Simulation summary

Cu4Mn13Al11Te32 (space group P3m1) was studied in r2SCAN+rVV10, where its K0 equals 38 GPa.
TiV2O6 (space group P42/mnm) was studied in r2SCAN+U, where its K0 equals 254 GPa.
Within r²SCAN, RaTaO3 (space group Pm-3m) is found to have a K0 of 191 GPa.
Within r²SCAN, LiMgB3C3 (space group P6322) is found to have a K0 of 166 GPa.
ScTi2B2N2 (space group R-3m) was studied in r²SCAN, where its K0 equals 256 GPa.
Within r²SCAN, MgHfTiZnAl4 (space group Pmm2) is found to have a K0 of 103 GPa.
ScZnGaGe (space group Pmmm) was studied in r²SCAN, where its K0 equals 86 GPa.
Sr3TiGeO7 (space group I4mm) was studied in r²SCAN, where its K0 equals 152 GPa.
Within r2SCAN+rVV10, Mg(OH)Br (space group P63mc) is found to have a K0 of 50 GPa.
Within r²SCAN, Cs2CeO3 (space group Cmc21) is found to have a K0 of 37 GPa.
Within r²SCAN, MgMo2O7 (space group P21) is found to have a K0 of 24 GPa.
Within r²SCAN, ZrMnCo4Ga2 (space group R-3m) is found to have a K0 of 180 GPa.
Cs2Tl2PtSn2Te9 (space group Fmmm) was studied in r2SCAN+rVV10, where its K0 equals 23 GPa.
InSn2Cl5 (space group I4/mcm) was studied in r2SCAN+rVV10, where its K0 equals 19 GPa.
TiPdPb (space group P-4m2) was studied in r²SCAN, where its K0 equals 117 GPa.
As measured, VSi2 (P6422) has a bulk modulus of 167.2 GPa (single crystal, Hill average of measured single-crystal elastic constants). Within r²SCAN, C40 VSi2 (space group P6422) is found to have a K0 of 188 GPa.
VRuRh6Ir (space group Cmmm) was studied in r²SCAN, where its K0 equals 292 GPa.
half-Heusler MgAuSn (space group F-43m) was studied in GGA-PBEsol, where its K0 equals 78 GPa.
Within r²SCAN, Sc4Hf2Tc3Al3 (space group P-3m1) is found to have a K0 of 131 GPa.
CuZn2 (space group P-3m1) was studied in r2SCAN+rVV10, where its K0 equals 128 GPa.
Within r²SCAN, LiNbSiO5 (space group Pnma) is found to have a K0 of 113 GPa.
NH4Na2Tl3Be2InAlF14 (space group P1) was studied in r2SCAN+rVV10, where its K0 equals 39 GPa.
Within r²SCAN, CdRh2Se4 (space group Fd-3m) is found to have a K0 of 91 GPa.
Within GGA-PBEsol, Li2Sc2CO2 (space group R-3m) is found to have a K0 of 134 GPa.